LuScGe2O7 (C2, monoclinic) by r²SCAN+rVV10 -> volume 12.8 Å³ per atom
Al3B2P3As2 (R3m, rhombohedral), +1.5% biaxial strain parallel to (0001) by r²SCAN -> volume 18.2 Å³ per atom
InGa4BSb6 (P3m1, trigonal) by r²SCAN -> volume 28.1 Å³ per atom
Mo-Al compound MoAl2 (Cmmm, orthorhombic) by HSE12s -> volume 14.9 Å³ per atom
niobium tungsten oxide Nb3WO8 (Pm-3m, cubic), +0.8% uniaxial deformation along [111] by HSE -> volume 10.0 Å³ per atom
ordered YAs0.75Sb0.25 (Cmmm, orthorhombic) by PET-OMat-S (machine-learned potential) -> volume 26.0 Å³ per atom
TiAg3S4 (P-43m) by r²SCAN -> volume 27.3 Å³ per atom
SrH2CdO2Cl2 (P3m1, trigonal) by r²SCAN -> volume 16.6 Å³ per atom
Ga4B3P7 (R3m) by r²SCAN -> volume 16.5 Å³ per atom
calcium vanadium zinc fluoride CaVZnF6 (P312, trigonal) by HSE -> volume 13.5 Å³ per atom
barium tin sulfide BaSnS2 (Pm, monoclinic) by PBEsol+D3 -> volume 26.5 Å³ per atom; vs experiment: BaSnS2 (P21/c): volume = 28.57 Å³/atom (diffraction)
Ca-La-Zn compound CaLa2Zn (P4/mmm, tetragonal), -0.8% biaxial strain parallel to (100) by r²SCAN -> volume 33.7 Å³ per atom
Ta5VC6 (P-3m1) by r²SCAN+rVV10 -> volume 10.7 Å³ per atom
YAuSi (P63mc) by MACE-MPA-0 (machine-learned potential) -> volume 20.6 Å³ per atom; vs experiment: volume = 20.03 Å³/atom (diffraction)
gold aluminum sulfide AuAlS2 (P63/mmc, hexagonal) by r²SCAN -> volume 19.4 Å³ per atom
NiZrF6 (Fm-3m), -1.5% biaxial strain in the (001) plane by GGA-PBEsol -> volume 15.4 Å³ per atom
V-Mo compound VMo (P4/nmm, tetragonal), m/n superlattice, m = 2, n = 2 by HISS -> volume 14.0 Å³ per atom
Cd3In2GaP3Se3 (Cm, monoclinic), under 3 GPa pressure by HSE -> volume 25.0 Å³ per atom
ordered Mg0.75Hg0.25O (Imm2, orthorhombic) by GGA-PBEsol -> volume 12.6 Å³ per atom
L11-ordered AuCu by DFT-LDA -> volume 14.3 Å³ per atom; vs experiment: AuCu (P4/mmm): volume = 14.39 Å³/atom (diffraction)
Zn2AsBr (I-42d) by r²SCAN -> volume 24.9 Å³ per atom
Al2In2PAsSb2 (Cm, monoclinic), -0.5% uniaxial deformation along [100] by r²SCAN+SOC -> volume 27.9 Å³ per atom
magnesium zinc cadmium sulfide MgZnCdS3 (P1, triclinic) by r²SCAN -> volume 22.4 Å³ per atom
La-Y-Bi compound LaYBi2 (C2/m, monoclinic) by r²SCAN+SOC -> volume 34.0 Å³ per atom